First-principles data

Formula & Space group & System & Method & Remark & Volume per atom [Å³/atom] & measured \\
\hline
Ca1 Hg2 Sb2 & I4/mmm & - & DFT (LDA) & doubtful: it relaxed to a cell whose proportions differ from the given one's by over 8% & 26.5 & - \\
Ga2 In2 P3 Sb1 & Cm & - & PET-OMat-S (machine-learned potential) & - & 25.7 & - \\
wurtzite zinc telluride & P6$_3$mc & - & DFT-PBE & - & 29.6 & volume 27.59 Å³/atom (diffraction) \\
CoCuZn4Hg4 & Cmm2 & -3.6% uniaxial strain along [100] & DFT-PBE & - & 20.5 & - \\
Hf5 N8 Nb3 & P2/m & - & PET-OMAD-S (machine-learned potential) & - & 11.1 & - \\
AlGa4As5 & R3m & - & PBE+D3 & - & 23.3 & - \\
rutile VO2 & P42/mnm & - & MACE-MPA-0 (machine-learned potential) & doubtful: it relaxed to a cell whose proportions differ from the given one's by over 8% & 10.3 & volume 9.77 Å³/atom (diffraction) \\
Ba2 Bi1 O6 Ta1 & R-3 & (0001) plane strained biaxially by +2% & DFT-PBEsol & - & 16.0 & - \\
Hf1 O6 Pb2 Ti1 & P4/mmm & under an applied pressure of 10 GPa & MACE-MPA-0 (machine-learned potential) & - & 12.8 & - \\
Cu1 O2 Zn1 & P-4m2 & under an applied pressure of 4 GPa & DFT-PBEsol & - & 11.2 & - \\
C5 Si4 Ta1 & R3m & - & PET-OMAD-S (machine-learned potential) & - & 11.1 & - \\
Fe6 Mn1 Pd1 Pt2 & P4mm & - & DFT-PBEsol & - & 12.3 & - \\